formula & space group & case & theory & remark & result & expt. \\
\hline
Sb$_{2}$Te$_{3}$ & R$\bar{3}$m & 2D sheet, thickness 1 layer & r2SCAN & - & calculated band gap 0.96 eV & bulk Sb2Te3 (layered quintuple-layer structure, R-3m): band gap = 0.2 eV (scanning tunneling spectroscopy) \\
Zr$_{3}$HfCN$_{3}$ & Pmmm & tungsten dopant on a hafnium site, on 1 of 4 sublattice sites & PBEsol & - & density of states within about 0.4 eV of the Fermi energy 0.282 states/eV per atom & - \\
TiAu3 & I4/mmm & - & PBEsol & doubtful: it includes the strain energy of another functional's geometry & E$_{form}$ -0.31 eV atom⁻¹ & - \\
CoFe$_{3}$ & Cmmm & (010) face, 8.1 Å thin film & PBEsol & doubtful: it includes the strain energy of another functional's geometry & surface formation energy 2.74 J/m2 & - \\
Mo$_{2}$S$_{3}$Se & Pmm2 & - & PBE+D3(BJ) & - & lattice parameter a 3.180 Å; lattice parameter b 12.27 Å; c lattice constant 5.503 Å & - \\
In$_{2}$PAs & Cm & - & PBEsol & - & lattice parameter a 15.67 Å; lattice parameter b 4.225 Å; c lattice constant 10.08 Å; calculated density 5.204 g cm⁻³; average nearest-neighbor distance ⟨d$_{NN}$⟩ 2.575 Å; conventional unit cell angle β 105.7 degrees & - \\
Ga$_{2}$InAs$_{3}$ & P3m1 & carbon dopant on an arsenic site (site 5 of 6), on 1 of 18 sublattice sites & r2SCAN & - & lattice parameter a 4.049 Å; c lattice constant 20.16 Å; mean distance between the dopant and its 4 nearest neighbours 2.140 Å; relative change in volume per atom -3.163 % & - \\
Ga3AlAs4 & Cm & (010) surface, 9.9 Å film & LDA & - & E$_{vac}$ − E$_{CBM}$ 4.14 eV & - \\
InTlP$_{2}$ & R3m & - & SevenNet-l3i5 (machine-learned potential) & - & E$_{form}$ 0.00 eV atom⁻¹ & - \\
Mg$_{6}$SSe$_{2}$Te$_{3}$ & Cm & - & PBE & - & atomic volume 29.7 Å³ per atom & - \\
Al2B2P3N & P-6m2 & - & r2SCAN & doubtful: it includes the strain energy of another functional's geometry & mixing enthalpy with respect to P$\bar{6}$m2 AlBN$_{2}$ and P$\bar{6}$m2 AlBP$_{2}$ 19.41 meV atom⁻¹ & - \\
ZrV2 & I41/amd & Na substituting for Zr, under +2.4% of biaxial strain in the (001) plane, 1 in 8 & AM05 & doubtful: it includes the strain energy of another functional's geometry & substitution energy E$_{sub}$ 3.09 eV & - \\